DFT results

intermetallic RbZnBi (P4/nmm, tetragonal) / DFT (r2SCAN) / V/N: 33.2 A^3/atom
calcium cobalt antimonide (CaCoSb2) (P4/nmm, tetragonal), at 8 GPa / MACE-MPA-0 (machine-learned potential) / V/N: 20.8 A^3/atom
scandium zinc aluminum oxide (ScZn3AlO6) (R3m, rhombohedral), at 3 GPa / DFT (LDA) / electron band mass: 0.34 m₀
Nb9AsO25 (P4/n, tetragonal), +3% uniaxial strain along [110], other dimensions held / hybrid DFT (HSE06) (remark: doubtful) / electron band mass: 1.14 m₀
HgMg7S6Se2 (P3m1, trigonal) / DFT (PBEsol) / electron band mass: 0.25 m₀
intermetallic TaMoIr2Co4 (Cmmm, orthorhombic), -0.75% uniaxial strain along [001] / PET-OMat-S (machine-learned potential) / V/N: 12.9 A^3/atom
Nb2Au (I4/mcm) / DFT (r2SCAN) (remark: doubtful: two programs disagree under PBEsol) / ρ: 11.55 g/cm3 / unit cell dimension c: 5.223 Å
Y2ZnSnN4 (Pm) / hybrid DFT (HSE06) / electron band mass: 0.16 m₀
HgCl2 (mercuric chloride) (Cmc21, orthorhombic), on the lattice of HgBr2 / HSE06@PBE / theoretical minimum vertical band gap: 4.319 eV [experimental value: unstrained HgCl2 (Pnma): band gap = 4.4 eV]
intermetallic Pu4BiPb3 (Pm-3m, cubic) / DFT (PBEsol) (remark: not the ground state) / density of states within about 0.2 eV of the Fermi energy: 5.175 states/eV per atom / near-E_F spin polarization: 78.04 % / c11: 141.2 GPa / c12: 6.85 GPa / c44: -4.53 GPa / largest single-site spin moment (m_max): 5.030 μ_B
Ta2CoPt2CuAl2 (P-4m2, tetragonal) / MACE-MPA-0 (machine-learned potential) (remark: without LO-TO splitting) / highest-frequency Γ mode without LO–TO splitting: 318 cm-1
cubic molybdenum monocarbide / DFT (LDA) / V/N: 10.1 A^3/atom
SnGeSi4N8 (Pm, monoclinic), -1% uniaxial strain along [100] / GFN1-xTB (tight binding) / electron band mass: 1.55 m₀
intermetallic Fe4Pt3Ni (Pmmm, orthorhombic) / MACE-MPA-0 (machine-learned potential) / lowest optical phonon frequency at Γ (imaginary shown as negative): 84.93 cm-1
orthorhombic MnAl6, -2.25% uniaxial strain along [001] / DFT (r2SCAN) / V/N: 14.8 A^3/atom
Ni3AgSb2Bi (Cm, monoclinic), -1.5% uniaxial strain along [001] / DFT (PBEsol) / V/N: 17.6 A^3/atom
Mg3BN3 (magnesium boron nitride) (P4/mmm, tetragonal), +1% uniaxial strain along [001] / hybrid DFT (HSE06) / V/N: 10.7 A^3/atom [experimental value: unstrained Mg3BN3 (P63/mmc): volume = 12.46 Å³/atom (diffraction)]
Li3NbS2Se2 (Cmm2, orthorhombic) / hybrid DFT (HSE06) / ΔH_f: -1.21 eV atom⁻¹
Ta2WGe2 (P4/mbm) / PET-OMAD-S (machine-learned potential) / V/N: 15.8 A^3/atom
intermetallic CoNi2Pd (P4/mmm, tetragonal), +1% biaxial strain in the (001) plane / DFT (PBEsol) / orbital moment m_orb of the most strongly magnetic element: 0.078 μ_B / energy relative to the unstrained structure: 1.676 meV/atom / half-trace of the in-plane stress tensor (compression negative): 2.249 GPa
barium silver iridium fluoride (BaAg2IrF8) (P2/m, monoclinic) / DFT (PBEsol) / density of states within about 0.4 eV of the Fermi energy: 0.469 states/eV per atom / near-E_F spin polarization: -41.16 % / largest single-site spin moment (m_max): 0.416 μ_B
zinc indium bismuth selenide (Zn3InBiSe6) (R3, rhombohedral) / hybrid DFT (HSE06) / theoretical minimum vertical band gap: 2.364 eV
Cu3BiTe4 (P-43m) / WC / density of states within about 0.2 eV of the Fermi energy: 0.618 states/eV per atom
KAlSnPbO6 (R3, rhombohedral) / MACE-MPA-0 (machine-learned potential) / G_VRH: 56.98 GPa / isotropic Young's modulus in the Voigt–Reuss–Hill (VRH) scheme: 146.4 GPa / c11: 214.3 GPa / c12: 94.06 GPa / c13: 58.06 GPa / c33: 181.6 GPa